Cs2NaAs7 (P21/c): theory against experiment

Volume. Calculations give 32.42 Å³/atom with r2SCAN+rVV10. In the lab it is 32.60 Å³/atom (200 K, diffraction).